First-principles data

With r2SCAN+D3(BJ), we obtain for C4H9P7 in P21/m, #11 (remark: doubtful: the result may have an error that comes from the set-up or the analysis) an average distance from the P site to the atoms in its nearest-neighbour shell of 2.080 angstrom.
Calculations on ordered In0.2Al0.8P0.8Sb0.2 in R3m, #160 (+3% (0001) biaxial strain, out-of-plane dimension fixed) with HSE06 yield a computed Eg^dir of 1.292 eV, a hole conductivity effective mass (directional harmonic mean) of 0.286 m₀, a strain energy per atom of 22.67 meV per atom and an average in-plane stress (tensile positive) of 4.933 GPa.
Calculations on TiGaF6 in R-3, #148 with r2SCAN yield a lowest ω_opt(Γ) (< 0 if imaginary) of -724.5 cm-1.
In the lab, NaCrSe2 (R-3m) shows a saturation moment per atom of 0.75 μB (single crystal, in a saturating field, 2 K, SQUID magnetometry). Calculations on NaCrSe2 in R-3m, #166 with PBEsol+SOC yield a magnetic moment per atom of 0.75 μB per atom.
With PBEsol, we obtain for CoPt2Cu3 in Pmmm, #47 ((001) in-plane biaxial strain of +0.5%) an a of 2.690 angstrom, a lattice parameter b of 3.580 angstrom, a c-axis length of 7.876 angstrom, a density of 14.01 g/cm3, an average nearest-neighbor distance ⟨dNN⟩ of 2.552 angstrom and a minimum first-shell coordination distance d_min of Cu of 2.482 angstrom.
Calculations on MgAg5Al4 in P4/mmm, #123 with r2SCAN (remark: doubtful: it relaxed to a cell whose proportions differ from the given one's by over 8%) yield a lowest ω_opt(Γ) (< 0 if imaginary) of 50.40 cm-1.
With LDA, we obtain for NbS2 in Pa-3 a N(E) within ~0.4 eV of EF of 0.958 states/eV per atom and an energy relative to the P63/mmc phase of 410.4 meV per atom.
With PBEsol, we obtain for Mg4Ce2PtCu in Amm2, #38 (sheared by +1.12% between the [100] and [010] axes) a N(E) within ~0.2 eV of EF of 2.602 states/eV per atom, a spin polarization near EF of 70.88 %, a largest single-site spin moment (m_max) of 0.741 Bohr magnetons, a strain energy per atom of 0.473 meV per atom and a shearing stress of 0.627 GPa.
With r2SCAN, we obtain for TeSe3O in P1, #1 an electron effective mass m* of 0.89 m₀.
With rVV10, we obtain for AuInF5 in P4/n, #85 a volume of 15.4 Å³/atom.
With optPBE-vdW, we obtain for MnAu2 in C2/m, #12 a volume of 17.2 Å³/atom.
With Stillinger-Weber (force field), we obtain for CdHgS2 in Pna21 (+1.5% biaxial strain in the (001) plane) a strain energy per atom of 4.338 meV per atom and an average in-plane stress (tensile positive) of 1.827 GPa.